At the DFT (r2SCAN) level, CuPbBi [#216] (external pressure of 3 GPa) shows a DOS near EF (about ±0.2 eV) of 0.265 states/eV per atom and an average electron speed at the Fermi level of 5.573 10⁵ m/s.

According to DFT (PBEsol), Fr2LiTl3Cl6 [#38] has a directional harmonic mean hole mass ⟨1/mh*⟩⁻¹ of 0.731 m₀.

At the hybrid DFT (HSE06) level, MgZn3S3Te [#156] (in the CdZn3S3Te lattice) shows a computed Eg of 1.0 eV.

According to hybrid DFT (HSE06), HgTe [#216] ((001)-plane biaxial strain: -3%) has an energy relative to the unstrained structure of 8.655 meV per atom and an average of the two in-plane principal stresses (tension taken as positive) of -1.356 GPa.

At the BEEF-vdW level, YCuPdIn [#216] shows a computed Eg of 0.0 eV.

According to PET-OMat-S (machine-learned potential), YCu2As2 [P-3m1] has a bulk modulus B0 of 89 GPa.

According to DFT (PBEsol), Zr3Pd4Bi4 [#121] has a bulk modulus B0 of 103 GPa.

According to DFT (PBEsol), SrNi2As2 [#139] ((100)-plane biaxial strain: +3%) has a computed Eg of 0.0 eV. As measured, unstrained SrNi2As2 (I4/mmm) has a band gap of 0 eV (a metal, no gap).